DFT results

Calculations on ScMnAsO [P4/nmm] (+1% biaxial strain in the (001) plane) with r²SCAN yield a lowest optical phonon at the zone centre (negative if imaginary) of 36.85 cm⁻¹. With rVV10, we obtain for galena (PbS) a density of 7.253 g/cm³, a mean distance to the nearest neighbour of 3.014 Å, a lattice constant a of 6.029 Å and a mean distance from S to its 4 nearest neighbours of 3.014 Å. Experiment gives it a density of 7.597 g/cm³ (galena, at STP) and a = 5.93 Å (powder X-ray diffraction).